Calculated properties

We ran r²SCAN on Cr2P2O7 (C2/m) (remark: not the ground state; doubtful: two programs disagree under PBEsol) and found that its largest spin moment on one atom is 3.298 μB.

We ran r²SCAN on PbRuF6 (lead ruthenium fluoride) (R-3) (on the lattice of PbMnF6) and found that its largest spin moment on one atom is 1.304 μB.

We ran r²SCAN on InFeB2O6 (R-3) (-2% uniaxial strain along [11-20]) (remark: not the ground state) and found that its largest spin moment on one atom is 4.122 μB, its energy relative to the unstrained cell is 3.333 meV/atom and its uniaxial stress, positive in tension is -5.463 GPa.

When CaMnF6 (calcium manganese fluoride) (R-3) (+1.5% biaxial strain in the (0001) plane, other dimensions held) is calculated with r²SCAN (remark: doubtful: it relaxed to a cell whose proportions differ from the given one's by over 8%), the largest spin moment on one atom is 2.569 μB, the energy relative to the unstrained cell is 0.448 meV/atom and the mean in-plane stress, positive in tension is 0.320 GPa.

When the Sr-Ce-Hg compound SrCe3Hg4 (Im-3m) is calculated with LDA, the largest spin moment on one atom is 0.879 μB.

We ran SCAN+rVV10 on ilmenite NiTiO3 (remark: not the ground state) and found that its largest spin moment on one atom is 1.666 μB. In the lab, NiTiO3 (R-3) shows an ordered moment of 2.25 μB (ilmenite, for Ni).

We ran HSE on double perovskite Ba2GdSbO6 and found that its largest spin moment on one atom is 6.848 μB.

When FeF4 (iron fluoride) (Cmmm) (-0.75% uniaxial strain along [100]) is calculated with LDA (remark: not the ground state), the largest spin moment on one atom is 3.083 μB.

When the Yb-Ni-Zn compound YbNi4Zn (F-43m) is calculated with HSEsol, the largest spin moment on one atom is 0.481 μB.

We ran TASK on Na3UO4 (sodium uranium oxide) (I4/mmm) and found that its largest spin moment on one atom is 1.163 μB.

We ran GGA-PBEsol on CoO (cobalt oxide) (P42/mmc) (on the lattice of CrO) (remark: doubtful) and found that its largest spin moment on one atom is 1.001 μB. When unstrained CoO (rock salt, Fm-3m) is measured, the ordered moment is 3.7 μB (for Co).

When Ba2V3O9 (barium vanadium oxide) (P21) (-0.5% biaxial strain in the (001) plane) is calculated with r2SCAN+rVV10, the largest spin moment on one atom is 0.767 μB, the energy relative to the unstrained cell is 0.291 meV/atom and the mean in-plane stress, positive in tension is -0.634 GPa.

When NaFeO6Cl (P312) is calculated with r²SCAN, the largest spin moment on one atom is 1.678 μB.

We ran MS0 on LaMnSbO6 (P312) and found that its largest spin moment on one atom is 2.727 μB.

We ran r2SCAN+rVV10 on spinel Ni2GeO4 (+1% biaxial strain in the (001) plane) and found that its largest spin moment on one atom is 1.676 μB, its energy relative to the unstrained cell is 1.964 meV/atom and its mean in-plane stress, positive in tension is 3.151 GPa. When unstrained Ni2GeO4 (cubic, Fd-3m) is measured, the ordered moment is 2.2 μB (for Ni, 4.2 K).

We ran GGA-PBEsol on MnGa2Se4 (manganese gallium selenide) (I-42m) and found that its largest spin moment on one atom is 4.119 μB. In experiments on MnGa2Se4 (I-4), the ordered moment is 4.8 μB (for Mn, neutron powder diffraction at 4.2 and 3 K).

We ran LDA+U on CsErS2 (cesium erbium sulfide) (R-3m) (+2.4% biaxial strain in the (0001) plane, other dimensions held) and found that its largest spin moment on one atom is 2.908 μB.

When OsHCl6 (C2/m) (at 2 GPa) is calculated with r2SCAN+SOC, the largest spin moment on one atom is 1.779 μB and the largest orbital moment on one atom, in size is 0.022 μB.

When Cu2SnGeO6 (Pmm2) is calculated with HSEsol (remark: not the ground state), the largest spin moment on one atom is 0.766 μB.

When Sr2K2NiO2Te2 (I4/mmm) is calculated with HSE (remark: not the ground state), the largest spin moment on one atom is 1.751 μB.

When MgCuF4 (magnesium copper fluoride) (P21/c) is calculated with PBEsol+SOC, the largest spin moment on one atom is 0.724 μB and the largest orbital moment on one atom, in size is 0.077 μB.

When Fe2P2O7 (C2/m) is calculated with mTASK, the largest spin moment on one atom is 3.787 μB.

When VPb2I6 (vanadium lead iodide) (C2/m) is calculated with LDA, the largest spin moment on one atom is 2.508 μB and the hole mass (harmonic mean over directions) is 1.144 m_e.

When FrMnCl3 (francium manganese chloride) (P63/mmc) is calculated with HSE (remark: not the ground state), the largest spin moment on one atom is 4.615 μB.